Computed values

| formula | space group | case | measured | method | remark | result |
|---|---|---|---|---|---|---|
| IrNi5 | P-62m | - | - | PBEsol+DMFT | - | largest lasting moment of a d shell in the paramagnet 0.294 μB; largest instantaneous moment of a d shell 1.062 μB |
| vacancy-ordered double perovskite Br6PdRb2(110) surface | Fm-3m | t_film = 3.6 Å | - | GGA-PBEsol | - | surface energy 0.13 J/m² |
| ZrV2B2 | I4/mmm | (100) surface, 5.1 Å film | - | r²SCAN | - | net moment 0.42 μB per atom |
| Au2PtZn | I-4m2 | neutral Pt_{Au} (site 2 of 2), 32 atoms per supercell, pure elements as reference | - | GGA-PBEsol | - | defect formation energy -0.03 eV |
| Cu2HgS2Se2Sn | Fmm2 | - | - | GGA-PBEsol | - | energy of formation -0.30 eV per atom |
| Sc3PtGa2Al3 | P-62m | (10-10) surface, 17.3 Å film | - | r2SCAN+D3(BJ)-ATM | doubtful: it includes the strain energy of another functional's geometry | surface energy 1.93 J/m² |
| OSSn | P213 | - | - | HSE06 | - | calculated band gap 0.94 eV |
| BaCrF8Sr2 | P-1 | - | - | r2SCAN+rVV10 | doubtful | mean electron mass 8.94 electron masses |
| ZnSiPAs | I212121 | Te substituting for P, 1 in 8 | - | HSE06 | doubtful: it includes the strain energy of another functional's geometry | substitution energy 1.79 eV |
| Ge6Ir7Y4 | Im-3m | neutral V_{Ir} (4-fold site), 34 atoms per supercell, pure elements as reference | - | HSE06 | doubtful: it includes the strain energy of another functional's geometry | defect formation energy 1.94 eV |
| Br3LiSn | P21/m | - | - | r²SCAN | - | volume 32.2 Å³ per atom |
| In5IrZr | P4/mmm | neutral V_{In} (11-fold site), 28 atoms per supercell, pure elements as reference | - | vdW-DF-C09 | doubtful: it includes the strain energy of another functional's geometry | defect formation energy 1.04 eV |
| Cu2GePd6 | P-62m | - | - | WC | - | calculated band gap 0.00 eV |
| La2RuSi | R3m | neutral B interstitial, 28-atom cell | - | r²SCAN | - | largest shift of a host atom 1.660 Å |
| AlHRbSb(11-20) surface | R3m | t_film = 4.4 Å | - | sX-LDA | - | calculated smallest direct gap 1.968 eV |
| K2NbO6Ti | P4mm | neutral V_{O} (site 4 of 4), 30 atoms per supercell, pure elements as reference | - | r²SCAN | doubtful | defect formation energy -0.21 eV |
| LiHTe | Pmc21 | P substituting for Te (site 2 of 2), 25% P | - | GGA-PBEsol | doubtful | net spin moment of the cell 0.500 μB; largest spin moment on one atom 0.131 μB |
| Pb5TeSe4 | P-1 | - | - | SCAN0 | - | calculated band gap 1.61 eV |
| YC | C2/m | (010) surface, 3.5 Å film | - | HSE06 | - | density of states within about 0.2 eV of the Fermi level 0.618 states/eV per atom |
| AgAu(11-20) surface | P-6m2 | t_film = 4.3 Å | - | WC | - | density of states within about 0.2 eV of the Fermi level 0.286 states/eV per atom |
| diamond (C) | - | (111) slab, 6.2 Å slab, dangling bonds saturated with H | - | SCAN | - | electron affinity 0.56 eV |
| AsCNbTa | P-6m2 | Ga_{As} (next to 6 Nb), on 1 of 8 sublattice sites | - | GGA-PBEsol | - | substitution energy 0.64 eV |
| BiO3Y | C2/c | Zr_{Bi}, on 1 of 8 sublattice sites | BiO3Y (defective fluorite-type cubic, Fm-3m): smallest direct gap 3.6 eV (film, spectroscopic ellipsometry and optical transmission) | r2SCAN+D3(BJ) | - | calculated widest gap near the Fermi level 2.307 eV; calculated gap between filled and empty levels 0.000 eV |
| Pt2Te3 | C2/m | Ag_{Pt} (next to 6 Te), on 1 of 12 sublattice sites | - | GGA-PBEsol | - | density of states within about 0.4 eV of the Fermi level 0.396 states/eV per atom |